Simulation summary

Within HSE06, SrTaNO2 (space group Ima2) (-3% biaxial strain in the (001) plane) is found to have a volume of 13 Å³/atom. Within PBEsol, Ti3MoRh2 (space group P-3m1) is found to have a volume of 15 Å³/atom. Cu₂La₂O₅ (space group P4₂/m) was studied in PBEsol, where its volume equals 13 Å³/atom. Measurements on Cu2La2O5 (Pbam) find a volume of 12.44 Å³/atom (10 K, diffraction). C12H8AgN5O3 (space group C2) (at 3 GPa) was studied in r²SCAN+D3(BJ), where its volume equals 9 Å³/atom. When C12H8AgN5O3 (C2) at ambient pressure is measured, the volume is 11.46 Å³/atom (293 K, diffraction). AlGaO₂Sr₆ (space group P4/mmm) (P4/mmm ordering, 33% unlike pairs) was studied in PET-OMat-S (machine-learned potential), where its volume equals 28 Å³/atom. Within PET-OMat-S (machine-learned potential), CuNi₂Sn (space group P4/mmm) is found to have a volume of 13 Å³/atom. Measurements on CuNi2Sn (Fm-3m) find a volume of 13.05 Å³/atom (diffraction). Cr4VN3 (space group P63/mmc) was studied in r2SCAN (remark: doubtful), where its volume equals 11 Å³/atom. ScBi3Sb2Te9 (space group P3m1) was studied in HSE06+D3, where its volume equals 33 Å³/atom.